Simulation summary

Compound & Space group & Case & lab value & Method & Remark & Result \\
\hline
HfTiGe2Si2(110) surface & F222, orthorhombic & 4.3 Å film & - & r²SCAN+rVV10 & - & work function 4.16 eV \\
beta-LiPb & Pm-3m & (110) surface, 7.4 Å film & - & revPBE & - & density of states within about 0.2 eV of the Fermi level 0.405 states/eV per atom \\
InGaSSe & R3m & sheet, 4 layers & - & optB86b-vdW & doubtful & electron affinity 4.25 eV \\
NaMgF3(001) surface & Pnma, orthorhombic & 10.7 Å film & - & DFT-r2SCAN & - & mean distance to the nearest neighbour 2.015 Å; distance between the film's outermost nuclei 9.765 Å; shortest distance between two atoms 1.890 Å \\
ZrO2 & - & (100) surface slab, about 8 Å thick & - & DFT-PBEsol & - & electron affinity 3.77 eV \\
filled skutterudite LaFe4Sb12 & - & - & - & DFT-PBE & - & largest spin moment on one atom 0.323 μB \\
C54 TiSi2 & - & neutral Si vacancy, 36-atom cell & - & DFT-PBE & - & density of states within about 0.4 eV of the Fermi level 0.448 states/eV per atom \\
Ni2AuInBi(11-20) surface & P3m1, trigonal & 6.5 Å film & - & SevenNet-0 (machine-learned potential) & - & surface energy 0.77 J/m2 \\
TaNbN2 & Imm2, orthorhombic & Zr substitutional on Ta, 1 in 9 & - & DFT-PBE & - & substitution energy -0.24 eV \\
TiRu2 & I41/amd & - & - & PET-MAD-S 1.6 (machine-learned potential) & - & lowest optical phonon at the zone centre (negative if imaginary) 58.82 cm⁻¹ \\
Ti3Mo3Ga4 & Amm2, orthorhombic & Si substitutional on Ga (site 3 of 3), 25% Si & - & DFT (LDA) & - & density of states within about 0.4 eV of the Fermi level 0.470 states/eV per atom \\
MoW2Te6 & - & freestanding sheet & - & DFT-PBEsol & - & electron affinity 3.63 eV \\
Cu2NiSn & Cmcm, orthorhombic & - & Cu2NiSn (Fm-3m): volume 13.26 Å³/atom (diffraction) & DFT-PBE & - & volume 14.0 Å³/atom \\
diamond-cubic Ge & Fd-3m & - & a = 5.66 Å (298 K) & DFT-r2SCAN & - & lattice constant a 5.676 Å \\
HfIr3 & Pm-3m & (111) surface, 6.8 Å film & - & DFT-PBEsol & - & computed band gap 0.00 eV \\
TiMoS4 & P-6m2, hexagonal & neutral Mo antisite on the Ti site, 24-atom cell, from the pure elements & - & PBE+D3(BJ) & - & defect formation energy 1.39 eV \\
C14 YOs2(10-10) surface & - & 13.6 Å film & - & DFT-r2SCAN & - & work function 3.12 eV \\
WMoSi4 & Cmme & neutral N interstitial, 36-atom cell, from the pure elements & - & DFT-r2SCAN & doubtful: it includes the strain energy of another functional's geometry & defect formation energy 3.20 eV \\
W4Se5Te3 & P3m1 & As substituting for Te (site 2 of 3), 1 in 9 & - & DFT (LDA) & doubtful: it includes the strain energy of another functional's geometry & substitution energy 0.51 eV \\
Bi2Te3 & R-3m, rhombohedral & freestanding sheet, 2 layers & bulk Bi2Te3 (R-3m): smallest direct gap 0.18 eV & LDA (VWN) & - & computed smallest direct gap 0.557 eV \\
TaNbC2 & P-6m2 & Pb substituting for Ta (site 1 of 2), 1 in 9 & - & DFT-PBE & - & substitution energy 6.30 eV \\
CoNiAl5(010) surface & Cm, monoclinic & 4.2 Å film & - & DFT-r2SCAN & doubtful: it includes the strain energy of another functional's geometry & surface energy 1.52 J/m2 \\
γ-Ni & - & substitutional Zn impurity, 1 in 27 & - & WC & doubtful: it includes the strain energy of another functional's geometry & substitution energy -0.41 eV \\
Hf2SiSn & P2_1/m, monoclinic & - & - & DFT-PBEsol & - & energy of formation -0.59 eV/atom \\
half-Heusler TiNiSn & F-43m, cubic & La substitutional on Ti, 1 in 8 & - & DFT-PBEsol & doubtful: the moment doesn't fit the electron count, so bands are partly filled on this k-mesh & net spin moment of the cell 0.622 μB; largest spin moment on one atom 0.058 μB \\
WSSe & Imm2 & sheet, 2 layers & - & DFT-PBE & - & ionization energy 5.06 eV \\
Sc2AlN3 & C2/m, monoclinic & neutral N vacancy (site 2 of 4), 24-atom cell, from the pure elements & - & RPBE & doubtful: it includes the strain energy of another functional's geometry & defect formation energy 2.62 eV \\
Te-I & - & neutral O interstitial, 27-atom cell, from the pure elements & - & r²SCAN+D4 & doubtful: it includes the strain energy of another functional's geometry & defect formation energy -0.57 eV \\
MgSiAsP & I2_12_12_1, orthorhombic & - & - & r²SCAN+rVV10 & - & volume 21.9 Å³/atom \\
MgZnO2(11-20) surface & R3m, rhombohedral & 8.2 Å film & - & HSEsol & - & ionization energy 6.77 eV \\
Pb2SSe & P4/nmm, tetragonal & neutral Pb antisite on the Se site, 32-atom cell & - & SCAN & - & computed gap between filled and empty levels 0.000 eV \\
Ge6SiC3 & Cm, monoclinic & - & - & PET-OMat-S (machine-learned potential) & - & energy of formation 0.42 eV/atom \\